First-principles data

crystal; space group; system; theory; remark; maximum zone-center phonon frequency (no LO-TO splitting) [cm⁻¹]; measured
ClH₆IO₂; #160; ε_biax = -3% in the (0001) plane, all other strains zero; r²SCAN+D3(BJ); without LO-TO splitting; 3030; -
solid hydrogen peroxide (HO); P41212; +0.8% biaxial strain in the (110) plane; LDA; "doubtful: the cell may not be fully relaxed; without LO-TO splitting"; 2530; -
PdNiSn4; P4/mmm; -; HSE06; without LO-TO splitting; 172; -
Ga2Al3As5; Cm; -; PBEsol; without LO-TO splitting; 363; -
BBrClI; #11; P = 3 GPa; LDA; without LO-TO splitting; 890; -
In₂SnTe; #122; -; LDA; without LO-TO splitting; 199; -
AlCdCuS₃; #8; +2% (001) biaxial strain; HSE06; without LO-TO splitting; 469; -
CdZn2Se2Te; P3m1; -; PET-OMat-S (machine-learned potential); without LO-TO splitting; 204; -
Ge₄TiV; #22; -; HSE06; without LO-TO splitting; 329; -
Cl₆Fr₂NaTl₃; #38; -; PBEsol; without LO-TO splitting; 201; -
B₂CaO₆Si; #148; +2% (112̄0) biaxial strain; PBEsol; without LO-TO splitting; 1237; -
CCsO₃; #167; -; PBEsol; without LO-TO splitting; 1432; -
β-cristobalite aluminium orthophosphate; -; -; HSE06; without LO-TO splitting; 1207; -
AuMgZn₂; #119; -; r²SCAN; without LO-TO splitting; 262; -
GeLi₂Se₂Te; #44; -; PBEsol; without LO-TO splitting; 368; -
LiTi2C; R3m; -; HSE12; without LO-TO splitting; 656; -
AlN₃Sc₂; #15; -; r²SCAN; without LO-TO splitting; 699; -
Sr2CuZnO4; P4/mmm; +1% biaxial strain in the (001) plane; PBEsol; without LO-TO splitting; 749; -
C₄CrNb₃; #221; ε_biax = +2% in the (001) plane, all other strains zero; r²SCAN; without LO-TO splitting; 601; -
AgBrCaI₅; #1; -; HSE06; without LO-TO splitting; 194; -
vacancy-ordered double perovskite cesium hexabromostannate(IV); #225; -; r²SCAN; without LO-TO splitting; 207; highest zone-centre phonon 222 cm⁻¹ (298 K, nu3 (t1u) mode)
GaAlO2; R-3m; +2.4% uniaxial strain along [1-100], other dimensions held; r²SCAN; without LO-TO splitting; 712; -
Li2InAlSeS3; P1; -; PET-MAD-S 1.6 (machine-learned potential); without LO-TO splitting; 428; -
Al₈CaCdO₁₄; #5; -0.75% [010] uniaxial strain; r²SCAN; without LO-TO splitting; 939; -
1T-PdSe2; P-3m1; -; LDA; without LO-TO splitting; 230; PdSe2 (orthorhombic puckered pentagonal layered, Pbca): highest zone-centre phonon 271.5 cm⁻¹ (300 K, Raman)
Pt₃Se₄Te₂; #156; +0.8% [112̄0] uniaxial strain; rVV10; without LO-TO splitting; 196; -
GePb₂Sn; #156; -; HSE06; without LO-TO splitting; 188; -
C₃GeSi₄; #25; P = 3 GPa; SevenNet-0 (machine-learned potential); without LO-TO splitting; 734; -
CoMn; #65; -; PET-OMat-S (machine-learned potential); "not the ground state; without LO-TO splitting"; 240; -
Cu2Hg2Ga2TeS5; P1; -; r²SCAN; without LO-TO splitting; 349; -
stannite-type copper zinc tin selenide; -; -; r²SCAN; without LO-TO splitting; 228; Cu2ZnSnSe4 (I-4): highest zone-centre phonon 236 cm⁻¹ (powder, Raman)
cubic zirconium trialuminide; -; -; PET-OMat-S (machine-learned potential); without LO-TO splitting; 314; -